Within r2SCAN+D3(BJ), Pt4Se7Te in Cm (-1.6% biaxial strain in the (001) plane) is found to have a distance from platinum to the furthest atom in its first coordination sphere of 2.645 angstrom and a strain component in the direction normal to (001) of 1.004 %.
Ge5HfN8 in No. 6 was studied in PET-OMAD-S (machine-learned potential), where its shear modulus (VRH average) equals 52.19 GPa and its Hill-averaged Young's modulus equals 140.2 GPa.
Within DFT (LDA), YSiGeNbO8 in No. 119 is found to have a mean atomic volume of 11.1 Å³ per atom.
HfSiO4 in F-43m was studied in DFT-PBE, where its bulk modulus B0 equals 109 GPa.
Within vdW-DF, Mg2HgS2Se in P3m1 is found to have a lowest zone-center optical phonon frequency (negative if imaginary) of 28.50 cm-1.
Sc2Te2Se in I-4m2 was studied in DFT (LDA) (remark: without LO-TO splitting), where its maximum zone-center phonon frequency (no LO-TO splitting) equals 299 cm-1.
Na2Ag3Cl5 in C2/m was studied in DFT-PBEsol, where its mean atomic volume equals 20.8 Å³ per atom.
ordered Hf0.5Zr0.5O2 in No. 7 (-0.8% biaxial strain in the (001) plane) was studied in DFT-PBEsol, where its lattice parameter a equals 5.015 angstrom, its cell length b equals 4.993 angstrom, its c-axis lattice parameter equals 5.272 angstrom, its ρ equals 8.394 g cm⁻³, its average nearest-neighbor distance ⟨dNN⟩ equals 2.055 angstrom and its d_min(Zr–first shell) equals 2.024 angstrom.
Experiment gives ZrH2 (I4/mmm) a volume of 9.25 Å³/atom (diffraction). Within CHGNet 0.3.0 (machine-learned potential), delta-ZrH2 is found to have a mean atomic volume of 9.3 Å³ per atom.
PbSnSi4Ge6 in No. 21 was studied in DFT (LDA), where its E_f equals 0.12 eV atom⁻¹.
Within DFT-PBE, Sn2NiPtHf2 in No. 160 is found to have a mean atomic volume of 20.5 Å³ per atom.
Within DFT-PBEsol, Pt2Ni2SiGe3 in Pm (+3% biaxial strain in the (010) plane, other dimensions held) is found to have an electronic DOS in a window of about ±0.2 eV centered on the Fermi energy of 0.335 states/eV per atom, a total energy per atom referenced to zero strain of 26.10 meV per atom and an average of the two in-plane principal stresses (tension taken as positive) of 8.999 GPa.
Within DFT-PBEsol, ZrHfO3Se in No. 25 (remark: doubtful) is found to have a c-axis lattice parameter of 6.980 angstrom.
Within WC, CoNiSe2 in P-3m1 is found to have an electronic DOS in a window of about ±0.2 eV centered on the Fermi energy of 0.847 states/eV per atom and a mean Fermi speed of 3.294 10⁵ m/s.
MgGeZnO3 in No. 156 was studied in MACE-MPA-0 (machine-learned potential) (remark: without LO-TO splitting), where its maximum zone-center phonon frequency (no LO-TO splitting) equals 561 cm-1.
Within SevenNet-0 (machine-learned potential), NiFe4 in No. 166 (at 4.5 GPa) is found to have a mean atomic volume of 10.7 Å³ per atom.